Calculated properties

formula & symmetry & system & theory & calculated energy band gap [eV] & lab value \\
\hline
EuCdGeSe₄ & Ama2, No. 40 & - & r2SCAN0 & 2.90 & band gap 2.25 eV \\
pentasilver orthoperiodate (Ag₅IO₆) & R3̄c, No. 167 & - & r2SCAN0 & 2.14 & band gap 1.4 eV (optical) \\
LiSrBO3 & P21/c & - & B3LYP & 6.44 & LiSrBO3 (P21/c): optical gap 5.81 eV (powder, sol-gel phosphor host, Gd-doped samples studied, diffuse reflectance) \\
LiBaB₉O₁₅ & R3̄c, No. 167 & geometry optimized with r2SCAN & evGW0 & 9.37 & - \\
K₃Ta₂AsSe₁₁ & Cc, No. 9 & - & revTPSS & 1.30 & - \\
thallium titanyl phosphate (TlTiO(PO₄)) & Pna2₁, No. 33 & - & r2SCAN0 & 5.01 & - \\
cubic double perovskite barium zinc tungstate & - & - & PBE0 & 5.35 & - \\
SnP₂S₆ & R3, No. 146 & structure from r2SCAN with the rVV10 vdW correction & QSGW & 2.86 & band gap 2.3 eV (layered rhombohedral R3, single crystal, UV-Vis-NIR transmission) \\
Ba₆Al₄(B₆O₁₃)(B₆O₁₄)(BO₃)₂ & P1̄, No. 2 & geometry optimized with r2SCAN & DD-r2SCANH with spin-orbit coupling & 8.36 & - \\
hambergite (Be₂(BO₃)(OH)) & - & - & HSEsol & 7.72 & - \\
chalcopyrite zinc germanium diphosphide & I4̄2d, No. 122 & - & r2SCANh & 1.92 & band gap 2.2 eV (chalcopyrite, 298 K) \\
B20 manganese silicide & P2₁3, No. 198 & geometry optimized with r2SCAN & mTASK & 0.00 & band gap 0 eV (a metal, no gap) \\